Y2Rh3In [P-3m1] | phonons alone in r2SCAN, at 300 K | electron MFP at 300 K (r²SCAN, incl. SOC correction if any): 16.1 nm | resistivity due to electron-phonon scattering at 300 K: 18.72 μΩ cm
Tl2S5 [P212121] | r2SCAN+rVV10 | formation energy: -0.20 eV/atom
Mg5Pd2 [P63/mmc], (0001) surface | r2SCAN meta-GGA | surface energy σ: 0.88 J m-2
MoRe<sub>5</sub>Ti<sub>4</sub>(110) [P4/mmm] | r2SCAN meta-GGA | work function: 4.69 eV
CuSn<sub>2</sub>Tb [P4/nmm] | r2SCAN, with independent particles | thin-film extinction coefficient (k) at λ = 193 nm: 2.20 | film refractive index at 193 nm: 1.26 | thickness giving an optical density (OD) of 3 at a wavelength of 193 nm: 50 nm
CdRh<sub>2</sub>Th<sub>2</sub> [P4/mbm] | rev-vdW-DF2 | formation energy: -0.78 eV/atom
BaPtAs [P213] | r2SCAN+rVV10 | elastic shear modulus: 25 GPa | E-modulus: 68 GPa
Cu<sub>3</sub>HgTe<sub>2</sub>(20-5) [C2/m] | r2SCAN+rVV10 | work function: 4.99 eV
AsInSe [P-1] | HSE06 hybrid DFT | calculated minimum vertical gap between the valence and conduction bands: 0.67 eV
I<sub>2</sub>PtTe [P2<sub>1</sub>/m] | r2SCAN+rVV10 | bulk elastic modulus: 30 GPa
Bi<sub>2</sub>O<sub>6</sub>W [Aea2] | r2SCAN meta-GGA | mean atomic volume: 13.9 Å3/atom; vs experimental value: Bi2O6W (Pca21): volume = 13.53 Å³/atom (296 K, diffraction)
CoNdSi<sub>3</sub> [I4mm] | phonons alone in r2SCAN, at 300 K | electron λ<sub>mfp</sub> (300 K, r2SCAN): 7.8 nm
O<sub>9</sub>P<sub>2</sub>Te<sub>2</sub> [Cc] | r2SCAN meta-GGA | net spin moment: 0.00 μB/atom
CoF<sub>6</sub>Pt [R-3], temperature: 300, mass of: Pt, mass: 59.0 | Boltzmann equation in r2SCAN, with Pt's mass set to 59 (remark: without scattering by spins) | r2SCAN Boltzmann-transport lattice thermal conductivity κ<sub>lat</sub> at 300 K, averaged over x, y and z, with the mass of one element artificially changed: 10.25 W/m-K | lattice thermal conductivity along the most conductive direction at 300 K (BTE, r2SCAN, atomic mass of one element changed): 13.43 W/m-K | r2SCAN BTE phonon thermal conductivity κ<sub>ph</sub> in the direction of poorest heat conduction at 300 K, with one element assigned a different mass: 8.66 W/m-K | κ<sub>lat</sub> anisotropy ratio (max/min) at 300 K from the r2SCAN phonon BTE with mass substitution on a single element: 1.55 | isotopically pure average lattice thermal conductivity at 300 K (r2SCAN, BTE, one element's mass changed): 10.25 W/m-K | r2SCAN phonon thermal conductivity in the a direction at 300 K from Boltzmann transport theory with one element's mass artificially altered: 8.66 W/m-K
BPSi<sub>2</sub> [P222<sub>1</sub>] | r2SCAN meta-GGA | mass density: 2.62 g/cc | E<sub>hull</sub> (compound itself excluded from the hull): 183 meV/atom | cohesive energy per atom: 4.79 eV/atom
InZr<sub>3</sub>(211) [P4/mmm] | r2SCAN+rVV10 | work function: 3.70 eV
tetragonal BaO<sub>3</sub>Ti [P4mm] | HSE06 hybrid DFT | mean atomic volume: 12.9 Å3/atom; vs experimental value: volume = 12.81 Å³/atom (298 K, diffraction)
As<sub>2</sub>O<sub>6</sub>Sr [P6<sub>3</sub>/mcm] | Boltzmann equation in r2SCAN | coherence fraction κ<sub>C</sub>/(κ<sub>P</sub> + κ<sub>C</sub>) at 300 K from r2SCAN BTE calculations: 2.36 % | lattice thermal conductivity anisotropy ratio κ<sub>max</sub>/κ<sub>min</sub> at 300 K (BTE, r2SCAN): 2.30 | lowest principal lattice thermal conductivity at 300 K from the phonon Boltzmann equation with r2SCAN force constants: 8.18 W/m-K | mean ratio of phonon line width to phonon frequency at 300 K (DFT-BTE, r2SCAN): 0.91 % | average lattice thermal conductivity at 300 K (r2SCAN): 15.29 W/m-K
GeNiO<sub>3</sub> [R-3] | r2SCAN meta-GGA | largest site-resolved magnetic moment: 1.65 μ_B | saturation magnetization: 0.00 T | energy of the lowest non-ferromagnetic order relative to the ferromagnetic state: -4 meV per magnetic atom
ordered Mg<sub>0.5</sub>Cd<sub>0.5</sub>Se [P-4m2], temperature: 300, mass of: Mg, mass: 112.4 | Boltzmann equation in r2SCAN+rVV10, with Mg's mass set to 112.4 | r2SCAN Boltzmann-transport lattice thermal conductivity κ<sub>lat</sub> at 300 K, averaged over x, y and z, with the mass of one element artificially changed: 8.28 W/m-K | lattice thermal conductivity along the most conductive direction at 300 K (BTE, r2SCAN, atomic mass of one element changed): 8.39 W/m-K | r2SCAN BTE phonon thermal conductivity κ<sub>ph</sub> in the direction of poorest heat conduction at 300 K, with one element assigned a different mass: 8.06 W/m-K | κ<sub>lat</sub> anisotropy ratio (max/min) at 300 K from the r2SCAN phonon BTE with mass substitution on a single element: 1.04 | isotopically pure average lattice thermal conductivity at 300 K (r2SCAN, BTE, one element's mass changed): 8.56 W/m-K | r²SCAN BTE mode-averaged phonon linewidth normalized by frequency at 300 K with mass substitution on one element: 2.05 %
AsMnNi [P-62m] | r2SCAN+DMFT at 600 K with a fixed double counting, paramagnetic, with an assumed rate for phonons | electrical resistivity at 600 K from dynamical mean-field theory: 212 μΩ cm | paramagnetic-state thermoelectric power at 600 K from dynamical mean-field theory: 3 uV/K
CuZn2GaTe4 [I-42m] | r2SCANh | formation energy: -0.51 eV/atom
double perovskite La<sub>2</sub>NaO<sub>6</sub>Os | r2SCAN meta-GGA | largest site-resolved magnetic moment: 1.36 μ_B | saturation magnetization: 0.00 T | energy of the lowest non-ferromagnetic order relative to the ferromagnetic state: -12 meV per magnetic atom
CoNiPt2 [P4/mmm] | r2SCAN meta-GGA | mass density: 15.84 g/cc | E<sub>hull</sub> (compound itself excluded from the hull): -4 meV/atom | cohesive energy per atom: 5.33 eV/atom | density of states at the Fermi level: 0.72 per eV per atom
Mg<sub>2</sub>Pd<sub>3</sub>Sc<sub>3</sub> [P6<sub>3</sub>/mcm] | r2SCAN meta-GGA | mass density: 5.56 g/cc | E<sub>hull</sub> (compound itself excluded from the hull): 1 meV/atom | cohesive energy per atom: 4.17 eV/atom | density of states at the Fermi level: 0.84 per eV per atom
Al<sub>2</sub>BiSe<sub>4</sub> [P4/nnc] | a learned potential, harmonic, on a structure that the potential relaxed and DFT didn't | wavenumber of the lowest-lying q = 0 optical phonon computed with an ML potential (negative for an unstable mode): 33 cm-1 | highest Γ-point phonon frequency without LO-TO splitting (machine-learning potential): 455 cm-1 | phonon ω<sub>min</sub> over cell-doubling q (ML potential, < 0 if imaginary): 23 cm-1 | imaginary soft-mode frequency from an ML potential (most negative value, 0 if none): 0 cm-1 | upper limit of the phonon spectrum predicted by an ML potential: 455 cm-1 | average phonon frequency from a machine-learning interatomic potential: 182 cm-1
h-GaTe | HSE06 with spin-orbit coupling where it matters, at 300 K | hole density-of-states effective mass (HSE06): 0.34 m0
ordered Mg<sub>0.75</sub>Zn<sub>0.25</sub>Se [P-43m], temperature: 300 | HSE06 hybrid DFT | c-axis lattice thermal conductivity at 300 K from the Boltzmann transport equation with HSE06: 15.97 W/m-K
TiSn4O10 [P-1] | HSE06 hybrid DFT | net spin moment: 0.00 μB/atom
SrSn3S4 [Pm] | r2SCAN, harmonic | r2SCAN-calculated lowest optical vibrational frequency at Γ (minus sign for imaginary modes): 42 cm-1 | r2SCAN maximum zone-center phonon frequency without the nonanalytic correction: 301 cm-1 | lowest r2SCAN vibrational frequency among modes that double the unit cell (negative for an imaginary mode): -13 cm-1 | r2SCAN most negative phonon frequency (0 if no imaginary modes): -13 cm-1 | highest frequency in the r²SCAN phonon dispersion: 308 cm-1
S<sub>5</sub>Sn<sub>4</sub>(100) [I4/m] | r2SCAN+rVV10 | surface energy σ: 0.28 J m-2
HgMg<sub>2</sub>Te<sub>3</sub> [Cc] | r2SCAN meta-GGA | low-frequency dielectric constant: 10.8